Computed values

crystal & symmetry & case & functional & remark & result & experiment \\
\hline
hexagonal Al$_{4}$SiC$_{4}$ & - & +2.25% uniaxial deformation along [11$\bar{2}$0], cell otherwise fixed & r2SCAN+D3(BJ)-ATM & - & low-frequency dielectric constant 14.9 & - \\
Sc$_{2}$BiSe & R$\bar{3}$m, no. 166 & - & DFT-PBEsol & without LO-TO splitting & ω$_{max}$(Γ) 238 cm^-1 & - \\
CaV$_{2}$O$_{6}$ & C2/m, no. 12 & - & DFT-PBEsol & - & cell parameter along the b axis 3.613 Å; length of lattice vector c 7.165 Å; ρ 2.931 g/cc; average nearest-neighbor distance 1.772 Å; β (conventional cell) 101.1 degrees; average nearest-neighbor distance around V (CN = 5) 1.815 Å & a = 10.063, b = 3.674, c = 7.04 Å (powder, synchrotron X-ray diffraction, on the paper's own axes) \\
ordered chalcopyrite ZnSnP$_{2}$ & - & +2% (001) biaxial strain, out-of-plane dimension fixed & DFT-PBEsol & - & calculated bandgap 0.57 eV & unstrained ZnSnP2 (I-42d): band gap = 1.66 eV (298 K, direct) \\
SnSi5 & Imm2 & - & DFT-PBEsol & - & formation energy 0.07 eV atom⁻¹ & - \\
Cd$_{2}$ZnS$_{3}$ & P3m1, no. 156 & - & DFT-HSE06 & - & V/N 23.6 Å3/atom & - \\
Ge$_{3}$SeTe$_{2}$ & Immm, no. 71 & - & PET-OMAD-S (machine-learned potential) & - & formation energy -0.13 eV atom⁻¹ & - \\
Zn4InGaO7 & P63/mmc & +1% uniaxial strain along [1-100] & DFT-r2SCAN & - & low-frequency dielectric constant 10.3 & - \\
HgAlSF & P3m1 & - & DFT (LDA) & - & V/N 21.3 Å3/atom & - \\
CaInGeH & P3m1, no. 156 & - & rSCAN & - & formation energy -0.40 eV atom⁻¹ & - \\
Cs$_{2}$Ni$_{4}$Se$_{3}$S & Amm2, no. 38 & - & GAM & - & electronic DOS in a window of about ±0.2 eV centered on the Fermi energy 1.160 states/eV per atom & - \\
L12 VIr$_{3}$ & - & - & DFT-PBEsol & - & electrical resistivity at 300 K 11.3 micro-ohm cm & - \\